First-principles data

| formula | symmetry | case | theory | remark | result | experiment |
|---|---|---|---|---|---|---|
| MgO2V | P4/mmm, No. 123 | double counting: following, bands: pbesol, kelvin: 600 | PBEsol+DMFT at 600 K, paramagnetic | - | gap of the paramagnet by DMFT 2.6 eV; paramagnet's largest lasting local moment along one axis by DMFT 2.89 μB; largest instantaneous local moment along one axis by DMFT 2.97 μB | - |
| zircon-type CrHoO4 | - | double counting: following, kelvin: 600 | PBEsol+DMFT at 600 K, paramagnetic | 4f levels left out; 4f moments left out | gap of the paramagnet by DMFT 0.0 eV; mass enhancement by DMFT 2.00; electronic heat capacity coefficient γ by DMFT, per formula unit 45.8 mJ/(mol K²); paramagnet's largest lasting local moment along one axis by DMFT 0.90 μB; largest instantaneous local moment along one axis by DMFT 1.79 μB | - |
| Ac2MoO5 | Pnma, No. 62 | double counting: following, bands: pbesol, kelvin: 600 | PBEsol+DMFT at 600 K, paramagnetic | - | gap of the paramagnet by DMFT 0.9 eV; paramagnet's largest lasting local moment along one axis by DMFT 1.78 μB; largest instantaneous local moment along one axis by DMFT 2.15 μB | - |
| BMoO3 | R-3c, No. 167 | double counting: following, bands: r2scan, kelvin: 600 | r2SCAN+DMFT at 600 K, paramagnetic | - | gap of the paramagnet by DMFT 2.3 eV; paramagnet's largest lasting local moment along one axis by DMFT 2.90 μB; largest instantaneous local moment along one axis by DMFT 3.00 μB | - |
| Ca2MoO4 | Fd-3m, No. 227 | double counting: following, bands: pbesol, kelvin: 600 | PBEsol+DMFT at 600 K, paramagnetic | - | gap of the paramagnet by DMFT 1.3 eV; paramagnet's largest lasting local moment along one axis by DMFT 1.75 μB; largest instantaneous local moment along one axis by DMFT 2.10 μB | - |
| CaO6Si2V | C2/c, No. 15 | double counting: following, bands: r2scan, kelvin: 600 | r2SCAN+DMFT at 600 K, paramagnetic | - | gap of the paramagnet by DMFT 3.8 eV; paramagnet's largest lasting local moment along one axis by DMFT 2.94 μB; largest instantaneous local moment along one axis by DMFT 3.00 μB | - |
| CrO4Sc | I41/amd, No. 141 | double counting: following, bands: r2scan, kelvin: 600 | r2SCAN+DMFT at 600 K, paramagnetic | - | gap of the paramagnet by DMFT 0.0 eV; paramagnet's largest lasting local moment along one axis by DMFT 0.88 μB; largest instantaneous local moment along one axis by DMFT 1.78 μB | - |
| Al2O4V | Imma, No. 74 | double counting: following, bands: pbesol, kelvin: 600 | PBEsol+DMFT at 600 K, paramagnetic | - | gap of the paramagnet by DMFT 1.6 eV; paramagnet's largest lasting local moment along one axis by DMFT 2.89 μB; largest instantaneous local moment along one axis by DMFT 2.98 μB | - |
| perovskite O3TiY | - | double counting: following, bands: pbesol, kelvin: 600 | PBEsol+DMFT at 600 K, paramagnetic | - | gap of the paramagnet by DMFT 0.7 eV; paramagnet's largest lasting local moment along one axis by DMFT 0.90 μB; largest instantaneous local moment along one axis by DMFT 1.32 μB | O3TiY (perovskite, Pnma): band gap 1.0 eV (Mott insulator) |
| rock-salt MnO | Fm-3m, No. 225 | double counting: following, bands: pbesol, kelvin: 600 | PBEsol+DMFT at 600 K, paramagnetic | - | gap of the paramagnet by DMFT 3.0 eV; paramagnet's largest lasting local moment along one axis by DMFT 4.84 μB; largest instantaneous local moment along one axis by DMFT 4.86 μB | MnO (Fm-3m): band gap 4.13 eV (powder, UV-vis spectroscopy) |
| O2PdRb3 | P41212, No. 92 | double counting: following, kelvin: 600 | PBEsol+DMFT at 600 K, paramagnetic | - | gap of the paramagnet by DMFT 1.0 eV; paramagnet's largest lasting local moment along one axis by DMFT 0.80 μB; largest instantaneous local moment along one axis by DMFT 1.04 μB | - |